First-principles data

h-BN (space group P63/mmc) / r2SCAN+rVV10 / theoretical density 2.33 g/cm³ / formation energy with respect to competing phases -1249 meV per atom / atomization energy per atom 6.96 eV per atom; vs experiment: density = 2.28 g/cm³ (h-BN, 298 K), cohesive energy = 6.6 eV per atom (hexagonal)
7 µm of 3C-AlGaN2, doped to 1e16 cm⁻³ / PBEsol / energy relative to the constituent binaries 16.0 meV per atom
Lu2CuAgPb2 (space group P3m1) / r2SCAN / theoretical density 11.42 g/cm³ / formation energy with respect to competing phases 27 meV per atom / atomization energy per atom 3.90 eV per atom / total density of states (TDOS) at EF 0.13 per eV per atom
Na3Li(CO3)2 (space group C2/m) / r2SCAN / high-frequency dielectric constant 2.35 / wavenumber of the lowest optical phonon at the Γ point 72 cm-1 / highest phonon frequency at Γ with the non-analytical term correction 1577 cm-1
TbMgNi2Sb2 (space group R3m) / r2SCAN / V/N 20.0 Å^3/atom
CsCl-type ThTe(110) / r2SCAN / surface formation energy 0.89 J/m2
Lu2Co2I (space group P-6m2) / r2SCAN / theoretical density 8.83 g/cm³ / formation energy with respect to competing phases 30 meV per atom / atomization energy per atom 4.42 eV per atom / total density of states (TDOS) at EF 0.32 per eV per atom
1125 °C-annealed AlN with a GaN content of 5% and magnesium doping of 10^16.6 cm⁻³ (growth conditions: 1125 °C, anion share 1, 10^0 bar hydrogen) / r2SCAN (remark: hydrogen from H2 or its compound with the anion, whichever gives it the lower chemical potential) / Fermi level position at 300 K 0.259 eV / acceptor ionization energy EA 0.304 eV
GaAs–AlAs alloy (25% AlAs) doped with Cd to 10^18.55 cm⁻³ and grown at 400 °C at anion share 0.5 / r2SCAN (remark: in holes, at the solubility limit) / log10 doping limit (cm⁻³) 17.84
Tl2CaO4 (space group Fd-3m) / r2SCAN / V/N 15.7 Å^3/atom; vs experiment: Tl2CaO4 (Cmcm): volume = 13.72 Å³/atom (diffraction)
Mg4PCl5 (space group C2/m) / r2SCAN+rVV10 / total magnetic moment per atom 0.00 μB per atom
AgMg2InTe4 (space group Pmn21), H at an interstitial site / the study of a defect (r2SCAN, against HSE06's band edges) / formation energy of H_i⁺ at the VBM 0.70 eV / defect formation energy at mid-gap under the most favorable growth conditions 1.71 eV
Zn (space group P-3m1) / PBEsol / total magnetic moment per atom 0.00 μB per atom
Cs2PaF7 (space group C2/c) / r2SCAN / calculated band-gap energy 4.61 eV
GdSI (space group Pmmn) / r2SCAN+D4 / theoretical density 4.91 g/cm³; vs experiment: GdSI (hexagonal, P-6): density = 4.98 g/cm³ (X-ray density)
NdPt4Ge12 (space group Im-3), (310) surface / r2SCAN / surface formation energy 1.09 J/m2
TaAsS2 (space group R-3m) / r2SCAN (remark: the magnetic order is undecided) / total magnetic moment per atom 0.17 μB per atom
rock-salt LiF / r2SCAN / theoretical density 2.71 g/cm³ / atomization energy per atom 4.39 eV per atom; vs experiment: density = 2.64 g/cm³ (cubic, 298 K), cohesive energy = 850 kJ/mol
LaAu (space group Pm-3m) / PBE / total magnetic moment per atom 0.00 μB per atom
LiBe2AlSe4 (space group Pc) / r2SCAN / theoretical density 3.85 g/cm³ / formation energy with respect to competing phases 35 meV per atom / atomization energy per atom 3.93 eV per atom
Cs2CaI4(101) (space group I4/mmm) / r2SCAN+rVV10 / surface formation energy 0.21 J/m2
Sb in Cu at 320 °C and −1.5 GPa / PBEsol (remark: positive pressure is hydrostatic tension) / solute–vacancy exchange barrier 0.459 eV / solute relaxation volume Ω_rel 10.9 Å³ / jump-rate prefactor 3.22 THz
K2VO2(PO4) (space group Cc) / PBEsol / total magnetic moment per atom 0.00 μB per atom
NaNi3O6 (space group C2/m), element: Ni / PBEsol+U+V (U and V by linear response) / maximum local magnetic moment (PBEsol+U+V) 1.02 Bohr magnetons